Computed values

## HfMo<sub>2</sub>N<sub>2</sub> [#71]
vdW-DF3-opt1 results
ΔE<sub>f</sub>: -0.9 eV/atom

## Mn<sub>5</sub>Co<sub>6</sub>Si [#71], +1.5% equibiaxial strain in (001)
DFT-PBEsol results
unit-cell edge length a: 4.012 Å
lattice constant b: 5.687 Å
cell length c: 11.76 Å
D<sub>calc</sub>: 8.128 g/cc
mean nearest-neighbor separation: 2.412 Å
minimum first-shell coordination distance d<sub>min</sub> of Si: 2.405 Å

## Cd6S2Se3Te [Pm]
DFT (LDA) results
remark: doubtful: it includes the strain energy of another functional's geometry
ΔE<sub>f</sub>: -0.5 eV/atom

## VFeNi<sub>4</sub> [#65]
DFT-PBEsol results
remark: doubtful
magnetic moment per atom: 0.0 μB per atom

## Sc<sub>4</sub>AgHg<sub>2</sub>In [#166]
DFT-r2SCAN results
D<sub>calc</sub>: 7.798 g/cc
mean nearest-neighbor separation: 2.967 Å
unit-cell edge length a: 4.941 Å
cell length c: 24.28 Å
⟨d<sub>NN</sub>⟩ (Hg site, 14-fold coordination): 3.230 Å

## NiZrO<sub>3</sub> [#148], with the lattice vectors of NiTiO<sub>3</sub>
DFT-r2SCAN results
magnetic moment per atom: 0.4 μB per atom

## Ru<sub>6</sub>HfGe<sub>4</sub> [#187]
DFT-HSE06 results
density of electronic states g(E) within roughly 0.4 eV on either side of the Fermi level: 0.494 states/eV per atom

## Ba<sub>3</sub>Sn<sub>2</sub>O<sub>7</sub> [#65], -2.4% biaxial strain parallel to (100), zero out-of-plane strain
DFT-r2SCAN results
calculated smallest valence-to-conduction band gap at the same k-point: 2.833 eV

## In<sub>2</sub>AsSb [#8]
MACE-MPA-0 (machine-learned potential) results
relative energy vs. Pmc21 ordering: 9.970 meV per atom

## Li<sub>2</sub>HgGeTe<sub>2</sub>S<sub>2</sub> [#5]
PET-OMAD-S+D3(BJ) (machine-learned potential) results
wavenumber of the lowest-lying optical phonon at the Brillouin zone centre (negative if imaginary): 35.28 cm-1

## La<sub>4</sub>Ge<sub>2</sub>SSe [#74], Imma atomic arrangement with 46% mixed pairs
DFT-r2SCAN results
relative energy vs. P2/m ordering: -0.048 meV per atom

## Ga<sub>2</sub>SbP<sub>3</sub> [#156], with the lattice vectors of Ga<sub>2</sub>AlP<sub>3</sub>
DFT (LDA) results
density of electronic states g(E) within roughly 0.4 eV on either side of the Fermi level: 0.242 states/eV per atom

## CoFe<sub>3</sub>N<sub>4</sub> [#25]
DFT-PBEsol results
density of electronic states g(E) within roughly 0.4 eV on either side of the Fermi level: 0.599 states/eV per atom
relative energy vs. Pc ordering: 1.020 meV per atom

## keatite (SiO2) [P43212], +2.4% shear strain between [001] and [110]
DFT-PBEsol results
mean nearest-neighbor separation: 1.616 Å
minimum first-shell coordination distance d<sub>min</sub> of Si: 1.612 Å
first-shell Si bond distance (max.): 1.628 Å

## InAl<sub>5</sub>P<sub>2</sub>Sb<sub>4</sub> [#8]
PET-MAD-S 1.6 (machine-learned potential) results
ΔE<sub>f</sub>: -0.3 eV/atom

## C<sub>52</sub>H<sub>46</sub>O<sub>4</sub> [#2]
rVV10 results
first-shell H bond distance (max.): 1.106 Å

## Mn<sub>4</sub>Co<sub>3</sub>Pd [#123]
DFT (LDA) results
remark: doubtful: it relaxed to a cell whose proportions differ from the given one's by over 8%
local orbital moment on the most magnetic species: 0.019 μ_B
isotropic Poisson ratio (VRH): 0.297
longitudinal sound speed in the polycrystalline material: 5.756 km/s
shear sound speed (polycrystalline): 3.092 km/s
Debye temperature from elastic constants: 458.0 K

## TiWSe<sub>4</sub> [#10]
rVV10 results
density of electronic states g(E) within roughly 0.2 eV on either side of the Fermi level: 0.621 states/eV per atom
shear modulus (VRH average): 26.79 GPa
Young's modulus (Voigt–Reuss–Hill average): 66.72 GPa
isotropic Poisson ratio (VRH): 0.245

## Fe<sub>6</sub>CoSi [#123], +1.5% equibiaxial strain in (110)
DFT-PBEsol results
remark: doubtful
strain energy: 3.344 meV per atom

## Zr<sub>3</sub>Au<sub>2</sub>In [#123], [001] axis strained by +2%, remaining dimensions unchanged
DFT (LDA) results
remark: doubtful
strain energy: 4.752 meV per atom

## Ru<sub>3</sub>Pd<sub>3</sub>Al<sub>5</sub>Sn [#35]
DFT-PBEsol results
calculated band gap E<sub>g</sub>: 0.0 eV

## Mn<sub>2</sub>Hf<sub>3</sub>Si<sub>4</sub> [#12], +0.75% equibiaxial strain in (001)
DFT-r2SCAN results
atomic volume: 15 Å³/atom

## KAg<sub>3</sub>HgC<sub>6</sub>N<sub>6</sub> [#149]
DFT-HSE06 results
D<sub>calc</sub>: 3.218 g/cc
mean nearest-neighbor separation: 1.496 Å
unit-cell edge length a: 7.172 Å
cell length c: 8.334 Å
⟨d<sub>NN</sub>⟩ (Hg site, 6-fold coordination): 2.395 Å

## V<sub>8</sub>CrRe [#12]
DFT-HSE06 results
remark: doubtful: it relaxed to a cell whose proportions differ from the given one's by over 8%
calculated band gap E<sub>g</sub>: 0.0 eV

## Ba<sub>2</sub>GaO<sub>3</sub>Br [#129]
DFT-PBEsol results
ΔE<sub>f</sub>: -2.5 eV/atom

## Ba<sub>2</sub>FeF<sub>6</sub> [#139], moments aligned ferromagnetically
DFT-r2SCAN results
atomic volume: 15 Å³/atom

## Mg2SiO4 [Cmc21]
SevenNet-0 (machine-learned potential) results
atomic volume: 9 Å³/atom
measured: Mg2SiO4 (Pnma): volume = 10.37 Å³/atom (diffraction)

## Zn<sub>2</sub>SSe [#8]
rev-vdW-DF2 results
calculated band gap E<sub>g</sub>: 1.5 eV

## WMnSr<sub>2</sub>O<sub>6</sub> [P2<sub>1</sub>/c], +2.4% biaxial strain in the (100) plane, other dimensions held
DFT-r2SCAN results
remark: not the ground state
largest on-site spin moment: 4.380 μ_B
strain energy: 13.96 meV per atom
half-trace of the in-plane stress tensor (compression negative): 6.858 GPa
measured: unstrained WMnSr2O6 (P21/c): ordered moment = 4.54 μB (for Mn, 2.4 K, neutron powder diffraction)

## AuCl<sub>3</sub> (gold trichloride) [#14], +1.5% equibiaxial strain in (001)
revPBE0 results
calculated smallest valence-to-conduction band gap at the same k-point: 3.301 eV
median optical transition energy: 7.950 eV

## Mg2CdZn2Se5 [I-4m2]
DFT-PBEsol results
D<sub>calc</sub>: 4.557 g/cc
mean nearest-neighbor separation: 2.517 Å
unit-cell edge length a: 4.126 Å
cell length c: 29.40 Å
⟨d<sub>NN</sub>⟩ (Se site, 4-fold coordination): 2.534 Å

## V7Cr6 [R-3m], +1.5% biaxial strain in the (0001) plane
DFT-PBEsol results
atomic volume: 13 Å³/atom